First-principles data

Task: estimate the DFT-r2SCAN result for rhombohedral NaSbF₆ (R3̄).
Answer: volume 15.2 Å³/atom
In the lab, NaSbF6 (Fm-3m) shows a volume of 17.13 Å³/atom (diffraction).

Q: What does DFT-PBE give for Cu3Au-type Sc₃In (spin-unpolarized)?
A: The volume is 23.2 Å³/atom.
In experiments on Sc3In (P63/mmc), the volume is 23.13 Å³/atom (diffraction).

Task: estimate the r²SCANh result for Zn4Al6S13 (I-43m).
Answer: volume 22.9 Å³/atom

Q: What does DFT-PBE give for orthorhombic iron oxide Fe₂O₃ (Pnma)?
A: The volume is 17.3 Å³/atom.
In the lab, Fe2O3 (R-3c) shows a volume of 10.06 Å³/atom (diffraction).

Q: What does r²SCAN+U+rVV10 give for monoclinic tungsten chloride W₂Cl₇ (C2)?
A: The volume is 26.5 Å³/atom.

Q: What does rev-vdW-DF2 give for Pd2I3Cl (Pc)?
A: The volume is 29.5 Å³/atom.

Task: estimate the DFT-PBE result for hexagonal Y₃Ni₃AsP₂ (P6̄2m).
Answer: volume 16.9 Å³/atom

Q: What does DFT-r2SCAN give for tetragonal CsLi(BF₄)₂ (P4̄)?
A: The volume is 19.3 Å³/atom.

Task: estimate the r²SCAN+rVV10 result for triclinic ZnBeB₂O₅ (P1̄).
Answer: volume 9.4 Å³/atom

Task: estimate the r²SCAN+rVV10 result for monoclinic thallium silver tantalum sulfide Tl₂AgTaS₄ (Cm).
Answer: volume 26.4 Å³/atom
Experimentally, Tl2AgTaS4 (P21/c) has a volume of 25.83 Å³/atom (diffraction).

Task: estimate the r²SCAN+rVV10 result for monoclinic lithium silver bismuth iodide Li₂AgBiI₆ (C2).
Answer: volume 35.6 Å³/atom

Q: What does DFT-r2SCAN give for tetragonal potassium actinium fluoride KAcF₄ (I4₁/amd)?
A: The volume is 18.3 Å³/atom.

Task: estimate the r²SCAN+rVV10 result for RbNaPbSe2 (I-4m2).
Answer: volume 33.2 Å³/atom

Q: What does DFT-r2SCAN give for cubic Li-Ca-Tl compound LiCa₂Tl (Fm3̄m)?
A: The volume is 28.4 Å³/atom.

Task: estimate the DFT-PBE result for Sr2MnWO6 (P21/c).
Answer: volume 13.1 Å³/atom
When it is measured, the volume is 12.92 Å³/atom (diffraction).

Q: What does r²SCAN+rVV10 give for rhombohedral ScAsO₃ (R3m)?
A: The volume is 14.3 Å³/atom.